NaAsCO in R3m; DFT-PBEsol; harmonic average of the effective mass of holes over crystal directions 1.433 m_e
GaBP2 in P3m1; DFT (LDA) (remark: doubtful: the gap is so narrow that the bands may be inverted); harmonic average of the effective mass of holes over crystal directions 0.313 m_e
SnSiO₄ in I4̄; GLLB-SC (remark: doubtful); harmonic average of the effective mass of holes over crystal directions 5.134 m_e
wurtzite zinc sulfide, -3% [0001] uniaxial strain; DFT-PBE; harmonic average of the effective mass of holes over crystal directions 0.388 m_e; ΔE vs. the undeformed cell 7.139 meV/atom; longitudinal stress in uniaxial tension (+) or compression (−) -3.550 GPa; vs expt.: unstrained ZnS (P63mc): hole mass 1.4 m_e (along c, top)
half-Heusler LiMgAs; MS2; harmonic average of the effective mass of holes over crystal directions 0.335 m_e
dolomite CaMgC2O6 in R-3, at 3 GPa; SCAN (remark: doubtful); harmonic average of the effective mass of holes over crystal directions 4.116 m_e
AlGa₂P₂As in I4̄m2; DFT-PBEsol; harmonic average of the effective mass of holes over crystal directions 0.211 m_e; modulus of rigidity (Hill average) 47.21 GPa; Hill-averaged Young's modulus 118.4 GPa; second-order elastic constant C11 152.7 GPa; second-order elastic constant C12 30.30 GPa
HfSnO₄ in I4₁md; DFT-PBE; harmonic average of the effective mass of holes over crystal directions 1.815 m_e; mixing energy relative to SnO₂ and HfO₂ in the P42/mnm structure 28.82 meV/atom